Simulation summary

With the study of adsorption in HSE06 (starting from r²SCAN+rVV10's structures), we obtain for the (101) surface of AgTa2Te4 (C2/m) (slab: large) an adsorption energy E_ads of CO calculated with the HSE06 hybrid functional of -1.07 eV. Calculations on the (010) surface of Rb2MnO4 (Pnma) with DFT (r2SCAN) yield a specific surface energy of 0.29 J/m^2. Calculations on pyrite-type FeTe2 (Pa-3) with DFT-PBEsol yield a bulk modulus B_0 of 115 GPa. With r²SCAN+rVV10, we obtain for ZrTiPd (Amm2) (remark: the magnetic order is undecided) a magnetic moment per atom of 0.08 Bohr magnetons per atom. With DFT (r2SCAN), we obtain for FeGaAl (P4/nmm) a signed spin polarisation of the current (majority +, minority −) of 0.00 %, an ω_p,min over all directions of 0.84 eV, a maximum directional plasma frequency ω_p,max of 0.91 eV, a resistivity–MFP product of 245.8 10⁻¹⁶ Ω m², a ρ × λ (best axis) of 239.0 10⁻¹⁶ Ω m² and a resistivity–mean free path product along the least favorable axis of 260.8 10⁻¹⁶ Ω m². With r²SCAN+rVV10, we obtain for Nd5CuTe4 (I4/m) a bulk modulus B_0 of 62 GPa. Calculations on NiCd4Zn3Sn8Sb16 (I-4) with r²SCANh yield a magnetic moment per atom of 0.00 Bohr magnetons per atom. With DFT (r2SCAN), we obtain for Bi7V24AsO72 (C2) a magnetic moment per atom of 0.00 Bohr magnetons per atom. Calculations on the Si_i defect in GeSiO4 (P3_121) with r²SCAN, against HSE06's band edges yield a donor ionization energy of 2.41 eV and an ionization energy of the deepest defect level, measured from the nearer band edge of 2.49 eV. With DFT (r2SCAN), we obtain for Cu5S4 (I-42m) a V/N of 16.4 Å³/atom. Calculations on Cu2BeGeTe4 (I-4) with the study of doping limits (r²SCAN+rVV10, against HSE06's band edges) yield an E_CBM − E_pin for n-type doping of 0.23 eV and a p-type Fermi-level pinning energy above the valence-band maximum of -0.19 eV. Calculations on the Sn_Sb defect in ZnSb2 (P4_32_12) with the study of a defect (r²SCAN, against HSE06's band edges) yield an energy of formation of the defect with the Fermi energy at the gap centre, in the growth limit that favours it of 0.64 eV. Calculations on Ho3ScO6 (Ia-3) with a search for surface states (r²SCAN) (remark: 4f levels left out) yield a calculated energy range of the band gap covered by surface states of 0.68 eV, a calculated extension of filled surface states into the gap from the valence band edge of 0.45 eV and a calculated extent of unoccupied surface states into the band gap of 0.23 eV. With DFT (r2SCAN), we obtain for a (20-1) slab of La6Ir3Zn (P2_1/m) (remark: on (20−1), next to La and Zn) a r2SCAN dissociative adsorption energy of H2 (adjacent fragments) of -1.03 eV. Calculations on a (101) slab of tetragonal Pt2Si with DFT (r2SCAN) yield a vacuum work function of 4.97 eV. Experimentally, Pt2Si (I4/mmm) has a work function of 5.6 eV. Calculations on a (112) slab of Ca2AgAu2 (Immm) with DFT (r2SCAN) yield a r2SCAN energy change on adsorption of H2 without dissociation of -0.06 eV. With DFT (r2SCAN), we obtain for Mn6Fe7 (R-3m) a formation energy of 0.03 eV per atom. Calculations on Tl2HgSnSe4 (I-42m) with DFT (r2SCAN) yield a modulus of elasticity in shear of 12 GPa and an elastic modulus of 32 GPa. With hybrid DFT (HSE06), we obtain for Sb4O5Br2 (P2_1/c) a calculated minimum direct band gap of 3.65 eV. Calculations on NbS (Fm-3m) (no spin) with DFT (r2SCAN) yield a density ρ of 6.47 g/cm3, an energy of cohesion of 5.30 eV per atom and a N(E_F) of 0.882 per eV per atom. Calculations on Sr2GaSbO6 (I4/m) with an optimally tuned hybrid with spin-orbit coupling yield a calculated energy band gap of 4.15 eV. In experiments on it, the band gap is 3.83 eV (B-site ordered tetragonal double perovskite, powder, 300 K, diffuse reflectance). With DFT (r2SCAN), we obtain for WIr2Zn (Pmm2) a V/N of 14.5 Å³/atom. With DFT (LDA), we obtain for a (10-11) slab of AlB2-type TaB2 (P6/mmm) a specific surface energy of 2.02 J/m^2. With DFT-PBEsol, we obtain for Co2CuSnGe (Pmma) a density ρ of 9.06 g/cm3, an E_hull (compound itself excluded from the hull) of 39 meV/atom and a N(E_F) of 0.61 per eV per atom.